{"compound": "gold vanadium oxide AuVO₃", "space_group": "Cm", "method": "r2SCAN meta-GGA", "formation energy from the elements [eV/atom]": -1.65}
{"compound": "C₄GeSi₃Sn₂", "space_group": "I4̄m2", "method": "PBEsol+SOC", "density of states within about 0.2 eV of the Fermi energy [states/eV per atom]": 0.136}
{"compound": "intermetallic Ti₂ZnGa", "space_group": "I4/mmm", "system": "on the lattice of Ti2ZnSn", "method": "DFT (PBEsol)", "phonon-limited basal-plane resistivity at 300 K [μΩ·cm]": 22.66, "phonon-limited electrical resistivity ρc at 300 K [μΩ·cm]": 51.65, "EPC constant λ": 0.431, "mean free path of electrons at 300 K [nm]": 3.830}
{"compound": "GaAl3BAs5", "space_group": "R3m", "system": "+1.5% biaxial strain in the (0001) plane, other dimensions held", "method": "MVS", "calculated band gap [eV]": 0.74}
{"compound": "sodium mercury selenide Na₂HgSe₂", "space_group": "I4/mmm", "system": "+0.8% biaxial strain in the (001) plane", "method": "DFT (PBEsol)", "average ε∞": 4.602, "mean long-wavelength refractive index": 2.145, "min. optical phonon freq. at Γ (imag. as negative) [cm-1]": -25.69}
{"compound": "B2 TiCo", "space_group": "Pm-3m", "method": "r2SCAN meta-GGA", "atomic volume [Å^3/atom]": 13.3}
{"compound": "GeSi₃Y₂", "space_group": "C222₁", "method": "PET-OMAD-S (machine-learned potential)", "formation energy from the elements [eV/atom]": -0.61}
{"compound": "yuanjiangite (AuSn)", "method": "AM05", "density of states within about 0.2 eV of the Fermi energy [states/eV per atom]": 0.318, "average Fermi velocity [10⁵ m/s]": 11.44, "intraband plasma frequency ωp (isotropic average) [eV]": 7.388, "ab-plane unscreened plasma frequency [eV]": 7.607, "c-axis Drude plasma frequency [eV]": 6.930, "bulk resistivity × MFP, directional mean [10⁻¹⁶ Ω m²]": 10.89}
{"compound": "Mg₂SSe", "space_group": "P4/mmm", "system": "1 + 1 superlattice", "method": "r2SCAN meta-GGA", "crystal density [g/cm3]": 3.494, "⟨dNN⟩ [Å]": 2.665, "cell length a [Å]": 3.773, "c [Å]": 5.330, "mean Se–neighbor distance (6 nearest neighbors) [Å]": 2.667, "mean S–neighbor distance (6 nearest neighbors) [Å]": 2.667}
{"compound": "intermetallic Ti₃Ru₂CoAl₃", "space_group": "P6̄2m", "method": "DFT (PBEsol)", "atomic volume [Å^3/atom]": 14.3}
{"compound": "c-titanium disulfide", "system": "-0.75% biaxial strain in the (110) plane", "method": "r2SCAN meta-GGA", "strain-induced change in total energy [meV atom⁻¹]": 0.783, "⟨σ∥⟩ (tension positive) [GPa]": -0.878}
{"compound": "C₄HfMoSi₂", "space_group": "P3m1", "method": "HSE06 hybrid DFT", "calculated band gap [eV]": 0.00}
{"compound": "Al₄AsP₃", "space_group": "P4̄m2", "method": "DFT-LDA", "remark": "doubtful: it includes the strain energy of another functional's geometry", "formation energy from the elements [eV/atom]": -0.57}
{"compound": "intermetallic Cu₃Al", "space_group": "I4/mmm", "method": "DFT-LDA", "remark": "without LO-TO splitting", "highest-frequency Γ mode without LO–TO splitting [cm-1]": 324}
{"compound": "Sb2Te3", "space_group": "I41md", "method": "DFT-LDA", "density of states within about 0.2 eV of the Fermi energy [states/eV per atom]": 0.208}
{"compound": "SeSn₂Te", "space_group": "Pmm2", "method": "WC", "calculated band gap [eV]": 0.00}
{"compound": "HfZr3P2", "space_group": "I4mm", "method": "BLYP", "density of states within about 0.2 eV of the Fermi energy [states/eV per atom]": 0.605}
{"compound": "zirconium titanium carbide ZrTi₅C₆", "space_group": "P3̄m1", "method": "HSEsol", "calculated band gap [eV]": 0.00}
{"compound": "Be₂Hg₄Se₅Te", "space_group": "Cm", "method": "r²SCAN+SOC", "remark": "doubtful: it includes the strain energy of another functional's geometry", "formation energy from the elements [eV/atom]": -0.43}
{"compound": "intermetallic CaEu₃Sn₈", "space_group": "P3̄m1", "method": "HISS", "remark": "doubtful: it relaxed to a cell whose proportions differ from the given one's by over 8%", "magnetic moment per atom [μB per atom]": 1.75}
{"compound": "Si2CGe", "space_group": "Fmm2", "method": "r2SCAN meta-GGA", "cell length a [Å]": 3.495, "lattice parameter b [Å]": 8.845, "c [Å]": 8.465, "crystal density [g/cm3]": 3.574, "⟨dNN⟩ [Å]": 1.958, "mean Ge–neighbor distance (2 nearest neighbors) [Å]": 2.057}
{"compound": "3R-copper gallium oxide", "system": "+1% biaxial strain in the (10-10) plane, other dimensions held", "experiment": "unstrained CuGaO2 (R-3m): band gap = 2.55 eV (powder, optical absorption)", "method": "GW (G0W0@PBEsol)", "calculated band gap [eV]": 1.98}
{"compound": "dicalcium silicate", "space_group": "Pbam", "method": "r2SCAN meta-GGA", "average electron effective mass [m_0]": 0.53}
{"compound": "intermetallic Ti₄Mn", "space_group": "I4/m", "method": "r²SCAN+rVV10", "density of states within about 0.2 eV of the Fermi energy [states/eV per atom]": 1.104}
{"compound": "GaInSSe₂", "space_group": "Cc", "system": "-1.5% biaxial strain in the (010) plane", "method": "r2SCAN meta-GGA", "remark": "without LO-TO splitting", "highest-frequency Γ mode without LO–TO splitting [cm-1]": 382}
{"compound": "Rb2NbSeCl5", "space_group": "I4mm", "system": "at 4 GPa", "method": "DFT (PBEsol)", "remark": "doubtful", "εs": 8.2}
{"compound": "NiAs-type chromium(II) selenide", "experiment": "ordered moment = 2.9 μB (powder, for Cr, in the basal plane, neutron diffraction)", "method": "DFT-LDA", "remark": "not the ground state", "density of states within about 0.2 eV of the Fermi energy [states/eV per atom]": 0.744, "average Fermi velocity [10⁵ m/s]": 3.348, "degree of spin polarisation around EF [%]": 2.07, "largest on-site spin moment [μB]": 2.367}
{"compound": "intermetallic W₂Nb₅", "space_group": "R3̄m", "method": "HSE06 hybrid DFT", "formation energy from the elements [eV/atom]": -0.02}
{"compound": "CdZn2In2O6", "space_group": "R3m", "method": "DFT-LDA", "remark": "doubtful: it includes the strain energy of another functional's geometry", "formation energy from the elements [eV/atom]": -1.54}
{"compound": "lithium strontium bismuth oxide LiSr₂BiO", "space_group": "P4/mmm", "method": "SevenNet-0+D3(BJ) (machine-learned potential)", "atomic volume [Å^3/atom]": 23.6}
{"compound": "intermetallic Lu₂PdAg", "space_group": "P4/mmm", "method": "PET-OMat-S (machine-learned potential)", "formation energy from the elements [eV/atom]": -0.66}
{"compound": "chalcopyrite magnesium germanium arsenide", "method": "HSE06 hybrid DFT", "calculated minimum direct energy gap [eV]": 1.541}